Task: estimate the revPBE result for cubic Hf$_6$GaPb (space group Pm$\bar{3}$) (remark: doubtful: it includes the strain energy of another functional's geometry).
Answer: enthalpy of formation -0.05 eV/atom

Q: What does vdW-DF-cx give for trigonal Ru$_2$Ni (space group P$\bar{3}$m1)?
A: The electronic DOS in a window of about ±0.2 eV centered on the Fermi energy is 1.432 states/eV per atom and the average v$_F$ is 3.590 10⁵ m/s.

Q: What does WC give for alpha-LiGaO$_2$?
A: The computed lowest direct bandgap is 4.175 eV.
Experimentally, LiGaO2 (Pna21) has a band gap of 5.6 eV (powder, optical band gap).

Q: What does DFT-LDA give for Sc8AlInN10 (space group P2/m)?
A: The a-axis length is 5.432 angstrom, the cell length b is 3.135 angstrom, the c-axis length is 12.80 angstrom, the crystallographic density D$_x$ is 4.934 g/cm³, the ⟨d$_{NN}$⟩ is 2.184 angstrom and the β angle of the conventional unit cell is 97.99 deg.

Task: estimate the GGA-PBE result for Mg3ZnO4 (space group Pm-3m).
Answer: enthalpy of formation -2.33 eV/atom

Q: What does GGA-PBE give for Li3PO4 (space group I4/mmm)?
A: The enthalpy of formation is -1.89 eV/atom.
In experiments on Li3PO4 (phase not stated), the formation enthalpy is -2095.8 kJ/mol (298.15 K).

Task: estimate the PET-MAD-S 1.6 (machine-learned potential) result for monoclinic ordered Sn$_{0.25}$Ge$_{0.375}$Si$_{0.375}$ (space group Cm).
Answer: Debye temperature (elastic) 322.5 K

Task: estimate the PBE+D3(BJ) result for rhombohedral Sb$_2$Te$_3$ (space group R$\bar{3}$m) ((0001)-plane biaxial strain: -1%).
Answer: a-axis length 4.231 angstrom, c-axis length 30.13 angstrom, crystallographic density D$_x$ 6.677 g/cm³, ⟨d$_{NN}$⟩ 3.025 angstrom, minimum first-shell distance around Te 2.996 angstrom and distance from Te to its farthest first-shell neighbor 3.142 angstrom
In the lab, unstrained Sb2Te3 (R-3m) shows a = 4.27, c = 30.4 Å (single crystal, approximate, hexagonal cell) and a density of 6.4918 g/cm³ (powder, X-ray density, XRD Rietveld refinement).

Task: estimate the optB88-vdW result for a sheet of GeSSe (remark: doubtful).
Answer: ionization potential 6.06 eV

Task: estimate the GGA-PBE result for hexagonal TiMoN$_2$ (space group P$\bar{6}$m2) ([1$\bar{1}$00] axis strained uniaxially by +1.2%).
Answer: electronic DOS in a window of about ±0.2 eV centered on the Fermi energy 0.619 states/eV per atom, average v$_F$ 2.555 10⁵ m/s, ΔE vs. the undeformed cell 1.750 meV atom⁻¹ and uniaxial tensile stress (negative in compression) 5.007 GPa

Q: What does GGA-PBEsol give for trigonal YIn$_2$N$_3$ (space group P$\bar{3}$m1) (remark: doubtful)?
A: The orientationally averaged effective hole mass (harmonic average) is 0.670 m_0.

Task: estimate the WC result for L10 PtNi (space group P4/mmm) (at 8 GPa).
Answer: electronic DOS in a window of about ±0.2 eV centered on the Fermi energy 1.863 states/eV per atom

Q: What does PET-OMat-S (machine-learned potential) give for tetragonal Ba$_2$InTaO$_6$ (space group P4/mmm)?
A: The polycrystalline shear modulus in the Voigt-Reuss-Hill approximation is 78.18 GPa, the E$_{VRH}$ is 196.2 GPa, the c$_{11}$ is 270.6 GPa, the c$_{12}$ is 88.00 GPa, the c$_{13}$ is 76.61 GPa and the c$_{33}$ is 194.4 GPa.

Task: estimate the GGA-PBE result for cubic Nd$_4$MnCd (space group F$\bar{4}$3m).
Answer: mean atomic volume 29.0 Å^3/atom

Task: estimate the GGA-PBE result for Cu2AlSb (space group Pmn21).
Answer: crystallographic density D$_x$ 6.759 g/cm³, ⟨d$_{NN}$⟩ 2.559 angstrom, a-axis length 4.106 angstrom, cell length b 6.537 angstrom, c-axis length 5.050 angstrom and average distance from the Cu site to the atoms in its nearest-neighbour shell 2.755 angstrom

Q: What does r²SCAN give for trigonal Ni$_9$Al$_2$Ge (space group P$\bar{3}$m1) (remark: doubtful)?
A: The mean atomic volume is 11.0 Å^3/atom.